At the LDA level, the InGaO3 (0001) surface [No. 148] (14.1 Å thick film) shows an electron affinity χ of 5.00 eV.

At the r²SCAN level, the (100) surface of LaScAl2O6 [Imm2] (5.3 Å film) (remark: doubtful: the cells may differ in a second way, such as a distortion that only some of them made, so their differences needn't come from the stated change) shows an electron affinity χ of 1.44 eV.

According to HSE, the 4H-Ge (10-10) surface [No. 194] (film thickness: 10.4 Å, termination: H) has an electron affinity χ of 3.28 eV.

According to GGA-PBE, the CdSnO3 (001) surface [No. 12] (14.4 Å thick film) has an electron affinity χ of 6.22 eV.

According to RPBE, the CaMg2Sb2 (0001) surface [No. 164] (22.7 Å thick film) has an electron affinity χ of 2.72 eV.

According to GGA-PBE, the (001) surface of SnS2 [Fd-3m] (10.4 Å film) has an electron affinity χ of 5.02 eV. Experiment gives SnS2 (2H polytype, hexagonal layered, P-3m1) an electron affinity of 4.16 eV (single crystal, (001) face, 300 K, IPES and XPS secondary electron cut-off).

According to r2SCANh, the KAgSb2S4 (100) surface [No. 5] (17.1 Å thick film) has an electron affinity χ of 3.45 eV.

According to LAK, the diamond cubic Si (111) surface (film thickness: 6.3 Å, termination: H) has an electron affinity χ of 3.19 eV.

At the HSE level, the (10-10) surface of wurtzite MgO [P63mc] (8.6 Å film) shows an electron affinity χ of 2.23 eV. Measurements on MgO (Fm-3m) find an electron affinity of 1 eV.

According to LDA, the ordered Ga0.4Al0.6As0.8Sb0.2 (11-20) surface [No. 160] (8.3 Å thick film) has an electron affinity χ of 4.35 eV.

At the WC level, the chalcopyrite CuAlTe2 (110) surface (6.4 Å thick film) shows an electron affinity χ of 4.69 eV.

At the r²SCAN level, a sheet of BAs [P-6m2] (1 layer) shows an electron affinity χ of 4.13 eV.

According to GGA-PBE, the (010) surface of GaAlAs2 [Pmc21] (6.9 Å film) has an electron affinity χ of 3.64 eV.

At the GGA-PBEsol level, the (10-10) surface of wurtzite GaAs [P63mc] (3.4 Å film) shows an electron affinity χ of 3.38 eV. In experiments on GaAs (F-43m), the electron affinity is 4.07 eV (300 K).

According to PBE+D3(BJ), a 2D slab of BiSb3Te6 [No. 8] (2-layer-thick film) has an electron affinity χ of 4.32 eV.

According to LAK, the HfSnO4 (010) surface [No. 65] (13.6 Å thick film) has an electron affinity χ of 5.21 eV.

At the HSE06@PBE level, the (001) surface of wulfenite (PbMoO4) [I41/a] (12.3 Å film) shows an electron affinity χ of 3.91 eV.

At the LDA level, a (110) surface slab of ZnGeAs2 (around 8 angstroms thick, outermost arsenic swapped out for bismuth) shows an electron affinity χ of 4.48 eV.

According to PBE+D3, the (11-20) surface of Al2PAs [R3m] (3.9 Å film) has an electron affinity χ of 3.70 eV.

At the WC level, the Al2S3 (0001) surface [No. 167] (10.9 Å thick film) shows an electron affinity χ of 5.98 eV.

According to LDA, a 2D slab of CdNi2Br6 [No. 12] (2-layer-thick film) has an electron affinity χ of 5.61 eV.

According to GGA-PBE, the (010) surface of In3NPAs [Cm] (8.1 Å film) has an electron affinity χ of 4.32 eV.

According to PBEsol+D3(BJ), the wurtzite GaSb (10-10) surface (7.5 Å thick film) has an electron affinity χ of 3.91 eV. In the lab, GaSb (cubic, F-43m) shows an electron affinity of 4.06 eV (300 K).

At the HSE06@PBE level, a sheet of Ga2TeSe [R3m] (2 layers) (remark: doubtful) shows an electron affinity χ of 3.62 eV.